Simulation summary

marcasite FeTe₂ (Pnnm, No. 58) was studied in PW91 (remark: doubtful: the gap is so narrow that the bands may be crossed or inverted), where its theoretical smallest direct gap equals 0.663 eV.
Within PBE+D3(BJ), S incorporated on the Br sublattice (next to 2 Hg) in HgCdBr₄ (P4̄m2, No. 115) (+0.75% biaxial strain in the (001) plane, 1/16 doping) is found to have a net spin moment of the cell of 1 μB and a largest spin moment on one atom of 0.450 μB.
Within r2SCAN meta-GGA, a neutral vacant O site (next to 3 Mg and 3 Zn) in ZnMg₂O₃ (P3̄m1, No. 164) (cell size N_atoms = 24) is found to have a mean outward shift of the defect site's first shell of neighbours of -0.039 Å and a largest shift of a host atom of 0.138 Å.
The (010) facet of TiHfSi₂ (Pmn2₁, No. 31) (13.3 Å thick film) was studied in DFT (PBEsol), where its work function equals 2.8 eV.
The (010) facet of Ga₅InAs₆ (Cm, No. 8) (6.2 Å thick film) was studied in PET-MAD-S 1.6+D3(BJ) (machine-learned potential), where its surface energy equals 0.8 J/m2.
The (110) facet of CoRhFe₂ (Fm3̄m, No. 225) (8.2 Å thick film) was studied in MACE-MPA-0 (machine-learned potential), where its surface energy equals 2.1 J/m2.
The (112̄0) facet of Cu₂Th (P6/mmm, No. 191) (10.8 Å thick film) was studied in optB86b-vdW, where its work function equals 3.9 eV.
ZrTiSi2 (P21/m) was studied in DFT (PBEsol), where its energy of formation equals -0.9 eV/atom.
moganite (SiO₂) was studied in DFT (PBEsol), where its energy of formation equals -2.9 eV/atom. In the lab, SiO2 (alpha quartz, P3121) shows a formation enthalpy of -910.94 kJ/mol.
Within PW91, a neutral vacant Li site in fully lithiated graphite (LiC₆) (C-rich chemical potentials, 42 atoms per supercell, biaxial ε∥ = -3% in (0001)) (remark: doubtful: it includes the strain energy of another functional's geometry) is found to have a defect formation energy of -0.7 eV.
A two-dimensional (2D) nanosheet of CuSe (Pmmn, No. 59) (3L) was studied in PBE+D3(BJ), where its density of states within about 0.2 eV of the Fermi level equals 0.431 states/eV per atom.
Within WC, FeScBi₂O₆ (R3, No. 146) is found to have a largest spin moment on one atom of 3.705 μB.
Fe incorporated on the Ge sublattice in rutile GeO₂ (substituted fraction x = 1/8) was studied in DFT (PBEsol), where its substitution energy equals 1.8 eV.
Within DFT (PBEsol), the (010) facet of TiZrSi₄ (Amm2, No. 38) (3.6 Å thick film) is found to have a mean distance to the nearest neighbour of 2.441 Å, a distance between the film's outermost nuclei of 2.752 Å and a shortest distance between two atoms of 2.367 Å.
A neutral S interstitial in NaYS2 (R-3m) (28-atom cell) was studied in HSE06@PBE, where its theoretical widest gap near the Fermi level equals 3.169 eV and its theoretical gap between filled and empty levels equals 3.169 eV. In experiments on NaYS2 (R-3m), the band gap is 4.01 eV (doped, band edge in photoluminescence excitation).
As substituting for Se (site 1 of 3) in HfSnSSe3 (P3m1) (1 in 12) was studied in HSE06 hybrid DFT, where its theoretical gap between filled and empty levels equals 0.000 eV.
Ga₂In₂PAs₃ (Pmm2, No. 25) was studied in DFT-LDA, where its theoretical gap between filled and empty levels equals 0.000 eV.
Within DFT-LDA, MnP-type NiGe (remark: doubtful: it includes the strain energy of another functional's geometry) is found to have an energy of formation of -0.3 eV/atom.
Within revPBE, a (111) surface slab of W (around 7 Å in thickness) is found to have a theoretical band gap of 0.0 eV.
The (111) facet of AuCu3-type Bi₃La (8.7 Å thick film) was studied in r2SCAN meta-GGA, where its density of states within about 0.2 eV of the Fermi level equals 0.495 states/eV per atom.
Within DFT (PBEsol), the (101̄0) facet of NiAs-type TiS (11.3 Å thick film) is found to have a density of states within about 0.2 eV of the Fermi level of 0.871 states/eV per atom.
Within DFT-LDA, a two-dimensional (2D) nanosheet of tetragonal PbO (3L) is found to have a theoretical band gap of 1.7 eV. In the lab, bulk PbO (α-PbO litharge, tetragonal, P4/nmm) shows a band gap of 1.92 eV.
Al incorporated on the Ge sublattice (site 1 of 3) in SnGe₃Si₂N₈ (Pm, No. 6) (11.1% Al doping) was studied in DFT (PBEsol), where its lattice constant a equals 8.005 Å, its lattice constant b equals 3.080 Å, its lattice constant c equals 8.106 Å, its mean distance from the doped site to its 4 nearest neighbours equals 1.890 Å and its change in volume per atom equals 0.477 %.
Within LAK, Be₄Se₃S (P4̄3m, No. 215) is found to have an energy of formation of -0.9 eV/atom.
Within DFT (PBE), AlGaInScN₄ (P2/m, No. 10) is found to have a volume of 11 Å³/atom.
The neutral Ti self-interstitial in half-Heusler PtTiGe (cell size N_atoms = 48) was studied in HSEsol, where its theoretical gap between filled and empty levels equals 0.000 eV, its net spin moment of the cell equals 4 μB and its largest spin moment on one atom equals 1.286 μB.
SnSi₄C₂Ge₃ (Cm, No. 8) was studied in AM05, where its density of states within about 0.4 eV of the Fermi level equals 0.068 states/eV per atom.
Within DFT (PBE), the (010) surface of SnSiO4 (Cmmm) (6.4 Å film) is found to have an ionization energy of 7.5 eV.
The (010) surface of BeCd2SSe2 (Imm2) (12.3 Å film) was studied in DFT (PBE), where its theoretical band gap equals 1.4 eV.
NbP (I41md) was studied in DFT-LDA (remark: doubtful: it includes the strain energy of another functional's geometry), where its energy of formation equals -1.1 eV/atom.
Within PET-OMat-S (machine-learned potential), the (110) facet of Ru₂NbTi (P4/mmm, No. 123) (4.4 Å thick film) is found to have a surface energy of 2.2 J/m2.
Within DFT-LDA, Ga incorporated on the Si sublattice (site 2 of 3) in wollastonite-1A (CaSiO₃) (substituted fraction x = 1/6) is found to have a net spin moment of the cell of 1 μB and a largest spin moment on one atom of 0.182 μB.